Simulation summary

Measurements on unstrained Li3N (hexagonal alpha-Li3N, P6/mmm) find a band gap of 2.18 eV (single crystal, optical measurement). With hybrid DFT (HSE06), we obtain for Li3N [P6/mmm] (under biaxial strain of +2% in the (0001) plane, other dimensions fixed) a computed electronic band gap of 1.88 eV.

Calculations on Ga7AlP3As5 [Cm] (+1.6% (001) biaxial strain) with PBE0@PBE yield a computed electronic band gap of 2.20 eV.

Calculations on Ag5F3Cl2 [R-3m] (under an applied pressure of 3 GPa) with TPSS yield a computed electronic band gap of 0.00 eV.

With B3LYP, we obtain for Al3InP4 [P-43m] a computed electronic band gap of 3.05 eV.

Experimentally, SnO2 (P42/mnm) has a band gap of 3.5 eV (approximate). Calculations on rutile SnO2 with GW (G0W0 from PBE) yield a computed electronic band gap of 1.95 eV.

With DFT-PBEsol, we obtain for a 2D sheet of SnSSe a computed electronic band gap of 0.84 eV.

Calculations on a 2D sheet of RuOCl2 (ε_biax = +2% in plane) with DFT-PBEsol yield a computed electronic band gap of 0.00 eV.

With PBE0@PBE, we obtain for InGa7Te3Se5 [P3m1] (+2.25% shear strain between [11-20] and [0001]) a computed electronic band gap of 1.44 eV.

With DFT-PBE, we obtain for Sr2ZrPbO6 [Amm2] a computed electronic band gap of 0.99 eV.

With DFT-PBEsol, we obtain for ScGeSbSe4 [Cmme] a computed electronic band gap of 0.00 eV.

Calculations on MgCdAlGa3O8 [R3m] with PBE0@PBE yield a computed electronic band gap of 4.90 eV.

With HSE06@PBE, we obtain for HfZr3O8 [Cmmm] a computed electronic band gap of 5.42 eV.